Relaxed structures from a DFT study of Au on Dy's site in Dy2O3 (Ia-3)

They can include metastable forms and reference structures, such as a clean host or a free molecule. Learned potentials proposed many of the starting structures, and made any amorphous part.

A periodic cell (AuDy63O96, charge +3, atomic moments summing to 0.9 μB), relaxed in r2SCAN with forces of up to 0.38 eV/Å left:
160
Lattice="-10.5989 -10.5989 0 -10.5989 0 -10.5989 0 -10.5989 -10.5989" pbc="T T T"
O -12.011 -11.972 -20.131
O -14.848 -14.41 -19.826
O -17.263 -16.973 -19.714
O -9.609 -11.045 -19.061
Dy -13.6 -15.911 -18.542
Dy -12.921 -10.599 -18.549
Dy -10.707 -7.855 -18.304
Dy -15.916 -13.253 -18.218
O -9.599 -10.151 -18.034
O -17.277 -14.877 -17.393
O -14.537 -11.654 -17.404
O -17.08 -19.665 -17.279
O -14.874 -17.43 -17.26
O -11.716 -12.136 -17.23
O -19.744 -17.416 -17
O -12.01 -9.226 -16.966
O -14.417 -14.549 -16.946
Dy -13.229 -18.208 -15.895
Dy -15.89 -15.888 -15.9
Dy -18.552 -13.594 -15.901
Dy -13.296 -12.951 -15.884
Dy -10.598 -5.307 -15.89
Dy -10.69 -10.699 -15.823
Dy -7.906 -8.215 -15.799
O -9.104 -11.97 -14.869
O -14.384 -9.234 -14.869
O -14.389 -19.823 -14.844
O -17.405 -17.269 -14.842
O -12.089 -14.538 -14.848
O -9.553 -9.116 -14.638
O -11.641 -17.397 -14.524
O -16.945 -14.414 -14.53
O -14.857 -12.091 -14.525
O -11.642 -6.802 -14.539
O -14.529 -16.946 -14.401
O -19.827 -14.865 -14.401
O -9.204 -14.848 -14.408
O -11.976 -11.67 -14.388
O -6.646 -9.535 -14.401
Dy -15.872 -18.538 -13.558
Dy -10.588 -13.281 -13.575
Dy -13.585 -10.594 -13.261
Dy -18.213 -15.898 -13.249
Dy -12.912 -15.898 -13.249
Dy -8.274 -10.613 -13.247
Dy -2.987 -10.605 -13.237
Dy -12.896 -5.3 -13.249
Dy -10.588 -18.516 -12.923
Dy -15.872 -13.259 -12.94
Dy -5.295 -13.253 -12.897
Dy -10.595 -7.948 -12.925
O -11.977 -20.126 -12.109
O -9.204 -16.949 -12.09
O -14.53 -14.851 -12.098
O -17.245 -11.662 -12.097
O -6.663 -11.642 -12.105
O -11.963 -9.548 -12.117
O -9.228 -6.333 -12.097
O -11.641 -14.399 -11.975
O -9.54 -12.096 -11.985
O -14.852 -9.116 -11.973
O -4.259 -9.107 -11.973
O -6.346 -6.784 -11.967
O -11.642 -3.797 -11.959
O -20.153 -12.082 -11.861
O -17.406 -14.527 -11.656
O -14.389 -11.974 -11.654
O -9.095 -9.219 -11.69
O -12.089 -17.259 -11.65
O -6.781 -14.53 -11.648
O -3.785 -11.964 -11.629
O -12.067 -6.669 -11.646
Dy -10.691 -21.098 -10.676
Dy -18.505 -12.983 -10.698
Dy -15.826 -10.602 -10.665
Dy -7.959 -18.208 -10.605
Dy -10.591 -15.877 -10.616
Dy -13.229 -13.589 -10.602
Dy -7.944 -12.911 -10.598
Dy -10.585 -10.606 -10.608
Dy -5.31 -10.595 -10.586
Dy -13.212 -8.292 -10.607
Dy -2.698 -8.247 -10.614
Dy -7.953 -7.604 -10.598
Dy -10.598 -5.292 -10.608
Dy -5.292 -5.309 -10.598
Dy -13.253 -2.989 -10.601
O -12.082 -11.973 -9.558
O -6.807 -9.219 -9.553
O -14.396 -6.683 -9.556
O -3.818 -6.648 -9.552
O -9.085 -14.535 -9.546
O -17.37 -9.292 -9.504
O -9.145 -3.782 -9.498
O -9.561 -17.385 -9.258
O -1.118 -9.062 -9.268
O -14.874 -14.367 -9.238
O -17.079 -12.132 -9.219
O -6.346 -12.095 -9.231
O -11.623 -9.099 -9.236
O -9.545 -6.746 -9.227
O -11.972 -14.856 -9.11
O -9.225 -11.648 -9.11
O -14.509 -9.563 -9.12
O -3.938 -9.544 -9.094
O -6.678 -6.321 -9.105
O -11.986 -4.272 -9.08
Dy -10.587 -13.256 -8.289
Dy -15.844 -7.905 -8.321
Dy -5.317 -7.945 -8.28
Dy -10.708 -2.744 -8.193
Dy -8.285 -15.916 -7.959
Dy -3.001 -5.287 -7.956
Au -17.385 -10.599 -7.95
Dy -12.879 -10.599 -7.95
Dy -7.614 -10.599 -7.95
Dy -8.285 -5.282 -7.94
Dy -10.586 -7.942 -7.61
Dy -5.245 -2.695 -7.578
O -14.509 -11.635 -6.779
O -9.225 -9.55 -6.789
O -11.972 -6.342 -6.789
O -1.387 -6.327 -6.82
O -6.664 -4.225 -6.783
O -9.545 -14.452 -6.673
O -11.623 -12.099 -6.663
O -6.346 -9.103 -6.668
O -4.249 -6.788 -6.672
O -9.561 -3.813 -6.641
O -9.085 -6.663 -6.352
O -6.771 -1.308 -6.396
O -6.807 -11.979 -6.346
O -12.081 -9.225 -6.341
O -3.797 -3.916 -6.344
Dy -13.213 -12.906 -5.292
Dy -10.585 -10.591 -5.291
Dy -5.31 -10.603 -5.313
Dy -7.943 -8.287 -5.301
Dy -2.654 -7.611 -5.298
Dy -10.591 -5.321 -5.283
Dy -5.295 -5.305 -5.288
Dy -7.959 -2.99 -5.294
Dy -15.826 -10.596 -5.234
O -6.78 -6.669 -4.251
O -1.468 -3.93 -4.253
O -9.095 -11.978 -4.209
O -9.539 -9.102 -3.914
O -6.338 -3.781 -3.934
O -4.254 -1.483 -3.926
O -11.963 -11.649 -3.782
O -6.663 -9.556 -3.794
O -3.91 -6.347 -3.81
Dy -10.595 -13.25 -2.974
Dy -5.295 -7.946 -3.002
Dy -8.274 -10.586 -2.652
Dy -7.591 -5.3 -2.65
O -3.911 -4.253 -1.491
O -6.338 -6.819 -1.366
O -9.105 -9.228 -1.03
Dy -5.295 -5.294 -0.012

A periodic cell (AuDy63O96, charge -4), relaxed in r2SCAN:
160
Lattice="-10.5989 -10.5989 0 -10.5989 0 -10.5989 0 -10.5989 -10.5989" pbc="T T T"
Dy -21.051 -21.136 -21.087
O -12.124 -11.963 -20.142
O -14.846 -14.381 -19.831
O -17.284 -16.835 -19.702
Au -18.823 -20.298 -19.293
Dy -13.608 -15.908 -18.564
Dy -12.901 -10.605 -18.542
Dy -15.897 -13.256 -18.205
Dy -10.496 -8.006 -18.229
O -17.281 -14.832 -17.388
O -14.54 -11.649 -17.394
O -14.822 -17.347 -17.31
O -11.67 -12.116 -17.245
O -16.725 -19.506 -17.097
O -9.36 -9.469 -17.092
O -19.655 -17.239 -16.923
O -14.419 -14.522 -16.942
O -12.138 -9.242 -16.936
Dy -13.277 -18.204 -15.924
Dy -15.926 -15.938 -15.931
Dy -18.541 -13.595 -15.892
Dy -13.263 -12.919 -15.894
Dy -15.889 -10.589 -15.892
Dy -10.616 -10.597 -15.854
Dy -7.911 -8.343 -15.943
Dy -10.579 -5.321 -15.899
O -12.11 -14.545 -14.864
O -14.398 -9.234 -14.899
O -14.344 -19.81 -14.803
O -17.392 -17.265 -14.819
O -9.118 -11.994 -14.824
O -11.672 -17.394 -14.546
O -16.932 -14.406 -14.529
O -14.876 -12.098 -14.536
O -11.624 -6.805 -14.513
O -14.536 -16.933 -14.424
O -9.254 -14.863 -14.406
O -19.812 -14.846 -14.388
O -11.992 -11.707 -14.372
O -6.657 -9.573 -14.361
O -9.549 -9.136 -14.415
Dy -15.895 -18.562 -13.599
Dy -10.602 -13.263 -13.587
Dy -12.925 -15.902 -13.255
Dy -13.576 -10.607 -13.259
Dy -8.287 -10.607 -13.252
Dy -18.192 -15.901 -13.241
Dy -2.959 -10.592 -13.234
Dy -12.895 -5.305 -13.245
Dy -10.606 -18.544 -12.921
Dy -15.911 -13.244 -12.893
Dy -5.285 -13.238 -12.918
Dy -10.584 -7.965 -12.885
O -11.953 -20.138 -12.07
O -9.246 -16.913 -12.116
O -14.535 -14.866 -12.085
O -17.264 -11.644 -12.136
O -6.656 -11.638 -12.081
O -11.922 -9.584 -12.094
O -14.685 -9.103 -12.08
O -9.209 -6.358 -12.088
O -11.685 -14.387 -11.981
O -9.551 -12.113 -11.957
O -20.13 -12.048 -11.991
O -4.253 -9.104 -11.957
O -6.322 -6.805 -11.957
O -11.618 -3.808 -11.971
O -12.11 -17.258 -11.654
O -14.37 -11.98 -11.685
O -17.392 -14.541 -11.647
O -6.791 -14.489 -11.642
O -3.801 -11.966 -11.631
O -9.076 -9.243 -11.597
O -12.095 -6.68 -11.638
Dy -7.947 -18.244 -10.583
Dy -10.592 -15.88 -10.614
Dy -13.269 -13.586 -10.587
Dy -7.934 -12.898 -10.598
Dy -15.906 -10.604 -10.586
Dy -10.592 -10.601 -10.595
Dy -5.283 -10.6 -10.599
Dy -13.275 -8.304 -10.596
Dy -2.628 -8.3 -10.594
Dy -7.932 -7.611 -10.594
Dy -10.585 -5.309 -10.595
Dy -5.3 -5.279 -10.572
Dy -13.231 -2.982 -10.596
Dy -18.526 -12.878 -10.522
O -16.681 -8.664 -10.349
O -9.111 -14.481 -9.564
O -12.084 -11.976 -9.552
O -14.378 -6.656 -9.567
O -9.072 -4.011 -9.563
O -6.781 -9.228 -9.549
O -3.797 -6.682 -9.549
O -16.768 -12.258 -9.371
O -9.634 -17.26 -9.216
O -14.812 -14.447 -9.205
O -6.338 -12.087 -9.218
O -11.624 -9.106 -9.229
O -1.091 -9.094 -9.203
O -9.547 -6.828 -9.226
O -9.348 -1.304 -9.165
O -11.963 -14.836 -9.1
O -9.217 -11.634 -9.088
O -14.477 -9.597 -9.069
O -3.935 -9.562 -9.093
O -6.663 -6.362 -9.093
O -11.979 -4.29 -9.137
Dy -15.982 -8 -8.36
Dy -10.595 -13.247 -8.291
Dy -5.28 -7.948 -8.29
Dy -10.628 -2.691 -8.268
Dy -8.313 -15.897 -7.967
Dy -12.89 -10.602 -7.945
Dy -7.597 -10.595 -7.948
Dy -8.285 -5.31 -7.94
Dy -2.972 -5.296 -7.941
Dy -10.599 -7.952 -7.607
Dy -5.338 -2.575 -7.592
O -14.469 -11.644 -6.788
O -9.219 -9.557 -6.809
O -11.962 -6.338 -6.817
O -1.344 -6.344 -6.783
O -6.669 -4.289 -6.808
O -9.56 -14.386 -6.66
O -11.617 -12.1 -6.66
O -6.339 -9.101 -6.678
O -4.243 -6.798 -6.673
O -9.553 -3.838 -6.668
O -6.802 -11.966 -6.343
O -12.085 -9.222 -6.343
O -9.113 -6.688 -6.342
O -3.779 -3.935 -6.328
O -6.595 -1.526 -6.098
Dy -15.904 -10.582 -5.354
Dy -13.243 -12.908 -5.291
Dy -10.589 -10.597 -5.3
Dy -7.936 -8.284 -5.3
Dy -2.628 -7.609 -5.311
Dy -10.599 -5.305 -5.299
Dy -5.292 -5.29 -5.302
Dy -7.933 -2.979 -5.309
O -9.092 -11.964 -4.272
O -6.797 -6.665 -4.295
O -1.476 -3.93 -4.24
O -9.563 -9.082 -3.974
O -6.336 -3.818 -3.916
O -4.188 -1.498 -3.895
O -11.937 -11.637 -3.795
O -6.66 -9.535 -3.811
O -3.914 -6.35 -3.802
Dy -10.571 -13.231 -2.969
Dy -5.287 -7.947 -2.946
Dy -7.6 -5.282 -2.657
Dy -8.28 -10.589 -2.647
O -6.307 -6.641 -1.492
O -3.907 -4.232 -1.512
O -9.107 -9.169 -1.185
Dy -5.306 -5.326 -0.019

A periodic cell (AuDy63O96, charge -3, atomic moments summing to 0.8 μB), relaxed in r2SCAN:
160
Lattice="-10.5989 -10.5989 0 -10.5989 0 -10.5989 0 -10.5989 -10.5989" pbc="T T T"
Dy -21.086 -21.146 -21.103
O -12.116 -11.958 -20.145
O -14.847 -14.39 -19.832
O -17.284 -16.876 -19.703
Au -18.818 -20.273 -19.179
Dy -13.598 -15.906 -18.564
Dy -12.905 -10.6 -18.546
Dy -15.895 -13.253 -18.208
Dy -10.545 -7.974 -18.223
O -17.276 -14.838 -17.396
O -14.535 -11.645 -17.397
O -14.812 -17.349 -17.306
O -11.663 -12.107 -17.256
O -9.322 -9.513 -17.192
O -16.731 -19.51 -17.107
O -19.673 -17.251 -16.93
O -14.41 -14.521 -16.95
O -12.122 -9.233 -16.934
Dy -13.265 -18.205 -15.919
Dy -21.182 -15.909 -15.896
Dy -15.915 -15.932 -15.93
Dy -18.54 -13.591 -15.894
Dy -13.259 -12.915 -15.899
Dy -15.892 -10.593 -15.896
Dy -10.609 -10.607 -15.872
Dy -7.908 -8.333 -15.944
O -12.104 -14.538 -14.865
O -14.401 -9.227 -14.875
O -14.346 -19.811 -14.808
O -17.394 -17.269 -14.837
O -9.123 -11.993 -14.832
O -11.664 -17.393 -14.543
O -16.93 -14.408 -14.537
O -14.87 -12.097 -14.54
O -9.549 -9.126 -14.468
O -11.629 -6.799 -14.518
O -14.534 -16.934 -14.424
O -9.244 -14.87 -14.392
O -19.811 -14.844 -14.393
O -11.99 -11.682 -14.384
O -6.662 -9.567 -14.372
Dy -15.894 -18.562 -13.604
Dy -10.604 -13.26 -13.592
Dy -12.924 -15.902 -13.259
Dy -13.584 -10.601 -13.256
Dy -8.287 -10.607 -13.262
Dy -18.193 -15.905 -13.248
Dy -2.964 -10.594 -13.239
Dy -12.894 -5.299 -13.246
Dy -10.611 -18.549 -12.918
Dy -15.907 -13.254 -12.905
Dy -5.285 -13.24 -12.921
Dy -10.583 -7.96 -12.901
O -11.958 -20.141 -12.073
O -9.252 -16.915 -12.112
O -14.535 -14.871 -12.088
O -17.254 -11.65 -12.127
O -6.663 -11.646 -12.092
O -11.943 -9.569 -12.101
O -9.213 -6.356 -12.097
O -11.68 -14.389 -11.984
O -9.554 -12.111 -11.965
O -20.134 -12.05 -11.988
O -14.769 -9.109 -12.013
O -4.258 -9.107 -11.962
O -6.328 -6.807 -11.965
O -11.623 -3.803 -11.971
O -12.111 -17.258 -11.654
O -17.394 -14.545 -11.657
O -14.35 -12 -11.699
O -6.793 -14.51 -11.643
O -3.804 -11.97 -11.632
O -9.085 -9.241 -11.624
O -12.089 -6.676 -11.644
Dy -7.991 -18.185 -10.587
Dy -10.608 -15.871 -10.614
Dy -13.264 -13.597 -10.588
Dy -7.939 -12.901 -10.604
Dy -15.859 -10.669 -10.567
Dy -10.594 -10.603 -10.603
Dy -5.289 -10.601 -10.604
Dy -13.255 -8.3 -10.598
Dy -2.642 -8.295 -10.599
Dy -7.936 -7.612 -10.601
Dy -10.584 -5.304 -10.598
Dy -5.303 -5.282 -10.578
Dy -13.23 -2.98 -10.597
Dy -18.524 -12.887 -10.536
O -17.005 -8.958 -10.046
O -9.107 -14.49 -9.564
O -12.088 -11.975 -9.555
O -6.789 -9.23 -9.554
O -14.398 -6.669 -9.574
O -9.077 -3.993 -9.562
O -3.803 -6.682 -9.549
O -16.769 -12.278 -9.37
O -9.633 -17.271 -9.22
O -14.814 -14.449 -9.206
O -6.341 -12.093 -9.224
O -11.617 -9.104 -9.233
O -1.095 -9.084 -9.206
O -9.548 -6.82 -9.231
O -9.314 -1.249 -9.166
O -11.963 -14.84 -9.096
O -9.22 -11.634 -9.099
O -14.47 -9.573 -9.085
O -3.939 -9.563 -9.098
O -6.669 -6.361 -9.1
O -11.973 -4.277 -9.133
Dy -10.593 -13.245 -8.292
Dy -15.946 -7.996 -8.326
Dy -5.288 -7.949 -8.293
Dy -10.606 -2.673 -8.278
Dy -8.308 -15.893 -7.959
Dy -7.599 -10.597 -7.951
Dy -12.883 -10.6 -7.944
Dy -8.286 -5.309 -7.944
Dy -2.984 -5.295 -7.942
Dy -10.592 -7.951 -7.608
Dy -5.338 -2.588 -7.585
O -14.471 -11.641 -6.798
O -9.216 -9.558 -6.804
O -11.956 -6.338 -6.816
O -1.355 -6.338 -6.78
O -6.671 -4.297 -6.801
O -9.555 -14.39 -6.664
O -11.613 -12.095 -6.664
O -6.339 -9.102 -6.678
O -4.247 -6.802 -6.671
O -9.553 -3.83 -6.669
O -6.796 -11.968 -6.346
O -12.079 -9.221 -6.345
O -9.105 -6.685 -6.34
O -3.785 -3.935 -6.324
O -6.597 -1.529 -6.097
Dy -15.903 -10.589 -5.352
Dy -13.241 -12.904 -5.295
Dy -10.585 -10.597 -5.295
Dy -7.937 -8.289 -5.298
Dy -2.634 -7.606 -5.306
Dy -10.594 -5.303 -5.301
Dy -5.293 -5.293 -5.301
Dy -7.929 -2.986 -5.303
O -9.084 -11.962 -4.263
O -6.79 -6.675 -4.267
O -1.477 -3.926 -4.243
O -9.556 -9.086 -3.955
O -6.336 -3.832 -3.909
O -4.192 -1.501 -3.9
O -11.939 -11.637 -3.798
O -6.661 -9.543 -3.812
O -3.917 -6.351 -3.795
Dy -10.572 -13.229 -2.972
Dy -5.291 -7.953 -2.962
Dy -7.599 -5.297 -2.652
Dy -8.276 -10.588 -2.633
O -3.913 -4.242 -1.505
O -6.336 -6.734 -1.413
O -9.11 -9.175 -1.136
Dy -5.305 -5.309 -0.007

A periodic cell (AuDy31O48), relaxed in r2SCAN with forces of up to 0.12 eV/Å left:
80
Lattice="0 0 -10.5989 0 10.5989 0 10.5989 0 0" pbc="T T T"
Dy 5.261 0.053 -10.555
Dy 5.278 5.325 -10.597
O 3.952 1.535 -9.762
O 6.79 3.966 -9.575
O 1.455 6.702 -9.558
O 9.113 9.239 -9.57
O 9.544 1.519 -9.254
O 1.029 3.815 -9.237
O 6.312 6.861 -9.222
O 1.306 9.705 -9.206
O 6.691 1.04 -9.089
O 3.905 4.318 -9.11
O 9.218 6.377 -9.104
O 3.993 9.025 -9.05
Dy 5.255 2.635 -8.311
Dy 10.572 7.954 -8.293
Dy 8.309 0.002 -7.96
Dy 2.292 5.306 -7.965
Dy 7.608 5.299 -7.957
Au 2.674 9.976 -7.781
Dy 0.036 2.61 -7.642
Dy 5.318 7.937 -7.551
O 9.269 4.22 -6.864
O 1.495 0.736 -6.796
O 3.907 6.369 -6.783
O 6.695 9.557 -6.803
O 6.404 3.856 -6.693
O 1.028 6.78 -6.681
O 9.541 9.08 -6.668
O 4.459 1.729 -6.511
O 9.169 1.364 -6.356
O 1.509 3.849 -6.379
O 6.782 6.675 -6.339
O 3.854 9.308 -6.227
Dy 5.358 0.106 -5.338
Dy 2.725 2.271 -5.326
Dy 7.957 2.992 -5.329
Dy 0.003 5.272 -5.325
Dy 5.288 5.265 -5.316
Dy 2.625 7.598 -5.288
Dy 7.937 8.286 -5.289
Dy -0.001 10.548 -5.27
O 9.105 6.65 -4.281
O 6.849 1.401 -4.224
O 3.79 3.918 -4.249
O 1.492 9.203 -4.226
O 1.04 1.483 -3.963
O 9.541 3.814 -3.959
O 4.247 6.799 -3.94
O 6.338 9.124 -3.933
O 3.949 1.038 -3.769
O 6.666 4.258 -3.821
O 1.367 6.332 -3.837
O 9.214 9.526 -3.785
Dy 5.304 2.661 -2.978
Dy 10.583 7.924 -2.999
Dy 2.313 0.014 -2.657
Dy 2.992 5.304 -2.663
Dy 8.269 5.305 -2.665
Dy 7.588 10.595 -2.638
Dy 10.594 2.674 -2.348
Dy 5.287 7.972 -2.317
O 9.195 1.092 -1.534
O 1.346 4.291 -1.528
O 6.657 6.363 -1.507
O 6.316 1.477 -1.351
O 4.262 3.852 -1.394
O 9.538 6.794 -1.381
O 1.004 9.11 -1.391
O 3.907 9.549 -1.443
O 1.468 1.401 -1.092
O 9.086 3.939 -1.068
O 3.776 6.698 -1.055
O 6.777 9.227 -1.038
Dy 10.546 0.06 -0.082
Dy 2.582 8.278 -0.062
Dy 7.919 2.333 -0.003
Dy 2.659 3.008 -0.021
Dy 10.573 5.293 -0.011
Dy 7.936 7.626 -0.015

A periodic cell (AuDy31O48, charge -2), relaxed in r2SCAN:
80
Lattice="0 0 -10.5989 0 10.5989 0 10.5989 0 0" pbc="T T T"
Dy 0.001 0.003 -10.585
Dy 5.29 5.311 -10.574
Dy 7.929 7.591 -10.588
Dy 2.676 8.271 -10.568
Dy 5.328 10.521 -10.569
O 4.022 1.565 -9.763
O 6.799 3.92 -9.558
O 1.484 6.651 -9.559
O 9.073 9.212 -9.559
O 4.446 8.85 -9.395
O 9.545 1.495 -9.235
O 1.024 3.822 -9.236
O 6.387 6.741 -9.205
O 6.695 1.025 -9.091
O 3.915 4.278 -9.095
O 9.224 6.313 -9.113
Au 2.598 0.325 -9.026
O 1.242 9.435 -9.027
Dy 5.309 2.636 -8.267
Dy 10.559 7.9 -8.25
Dy 2.298 5.296 -7.943
Dy 7.603 5.297 -7.937
Dy 8.301 10.589 -7.944
Dy 0.022 2.624 -7.608
Dy 5.262 7.986 -7.571
O 9.247 4.26 -6.781
O 3.913 6.301 -6.793
O 6.703 9.561 -6.803
O 1.287 1.128 -6.701
O 6.393 3.842 -6.677
O 1.028 6.777 -6.657
O 9.541 9.08 -6.658
O 4.427 1.693 -6.534
O 9.07 1.366 -6.344
O 1.512 3.944 -6.338
O 6.793 6.672 -6.324
O 3.98 9.07 -6.122
Dy 5.263 0.016 -5.366
Dy 2.662 2.255 -5.366
Dy 0.037 0.001 -5.33
Dy 7.945 2.986 -5.302
Dy 0.011 5.282 -5.288
Dy 5.283 5.275 -5.308
Dy 2.668 7.611 -5.297
Dy 7.932 8.297 -5.284
O 6.816 1.384 -4.227
O 3.793 3.918 -4.247
O 9.101 6.666 -4.248
O 1.484 9.21 -4.237
O 1.026 1.474 -3.903
O 9.541 3.801 -3.923
O 4.259 6.759 -3.913
O 6.363 9.105 -3.911
O 3.917 1.032 -3.785
O 6.662 4.251 -3.799
O 1.359 6.334 -3.776
O 9.228 9.545 -3.791
Dy 5.285 2.626 -2.994
Dy 10.596 7.956 -2.985
Dy 2.304 0 -2.652
Dy 2.997 5.289 -2.663
Dy 8.277 5.296 -2.653
Dy 7.603 10.594 -2.663
Dy 10.587 2.633 -2.316
Dy 5.293 7.95 -2.325
O 9.227 1.032 -1.485
O 1.351 4.266 -1.514
O 6.658 6.336 -1.497
O 3.933 9.542 -1.521
O 6.352 1.476 -1.374
O 4.256 3.822 -1.38
O 9.537 6.793 -1.373
O 1.041 9.109 -1.356
O 1.477 1.409 -1.091
O 3.783 6.661 -1.051
O 6.817 9.205 -1.065
O 9.084 3.923 -1.049
Dy 7.929 2.294 0
Dy 2.62 3.039 -0.024
Dy 10.586 5.301 -0.007

A periodic cell (AuDy31O48, charge -1, atomic moments summing to 0.9 μB), relaxed in r2SCAN with forces of up to 0.12 eV/Å left:
80
Lattice="0 0 -10.5989 0 10.5989 0 10.5989 0 0" pbc="T T T"
Dy 0.005 0.062 -10.598
Dy 10.578 5.346 -10.591
Dy 5.27 5.35 -10.589
Dy 7.929 7.639 -10.58
Dy 2.675 8.345 -10.575
Dy 5.302 10.572 -10.569
O 3.93 1.49 -9.795
O 6.764 3.945 -9.565
O 9.117 9.259 -9.552
O 1.481 6.731 -9.548
O 4.392 8.948 -9.362
O 9.533 1.538 -9.233
O 1.004 3.852 -9.225
O 6.363 6.787 -9.213
O 6.681 1.06 -9.103
O 3.891 4.292 -9.106
O 9.228 6.386 -9.072
O 1.393 9.66 -9.102
Dy 5.263 2.655 -8.347
Dy 0.012 8.004 -8.279
Au 2.739 0.401 -8.087
Dy 8.286 0.027 -7.947
Dy 2.273 5.329 -7.943
Dy 7.575 5.326 -7.95
Dy 10.556 2.69 -7.613
Dy 5.238 8.008 -7.587
O 4.139 1.53 -6.753
O 9.194 4.284 -6.787
O 3.888 6.327 -6.795
O 6.678 9.588 -6.812
O 1.227 1.098 -6.711
O 6.304 3.802 -6.681
O 1.008 6.818 -6.667
O 9.536 9.122 -6.657
O 9.056 1.4 -6.336
O 1.456 3.959 -6.34
O 6.771 6.681 -6.332
O 3.951 9.085 -6.111
Dy 5.25 0.009 -5.354
Dy 10.55 0.005 -5.269
Dy 2.595 2.327 -5.298
Dy 7.912 3.017 -5.297
Dy 5.262 5.311 -5.312
Dy 10.565 5.334 -5.292
Dy 2.639 7.624 -5.285
Dy 7.909 8.313 -5.301
O 6.768 1.411 -4.256
O 3.765 3.938 -4.262
O 9.068 6.698 -4.243
O 1.453 9.245 -4.234
O 1.006 1.523 -3.914
O 9.52 3.834 -3.922
O 4.239 6.783 -3.91
O 6.324 9.141 -3.937
O 3.895 1.08 -3.834
O 6.638 4.281 -3.796
O 1.328 6.358 -3.777
O 9.19 9.56 -3.787
Dy 5.271 2.662 -2.987
Dy 10.572 7.975 -2.97
Dy 2.29 0.026 -2.651
Dy 7.578 0.033 -2.662
Dy 2.971 5.325 -2.648
Dy 8.257 5.327 -2.643
Dy 10.571 2.687 -2.308
Dy 5.282 7.979 -2.322
O 9.211 1.082 -1.503
O 1.337 4.297 -1.496
O 6.648 6.372 -1.488
O 3.915 9.584 -1.529
O 6.342 1.516 -1.385
O 4.233 3.851 -1.382
O 9.521 6.824 -1.358
O 1.02 9.147 -1.361
O 1.472 1.42 -1.062
O 3.774 6.704 -1.052
O 6.816 9.236 -1.077
O 9.079 3.966 -1.036
Dy 7.92 2.332 -0.01
Dy 2.624 3.035 -0.01
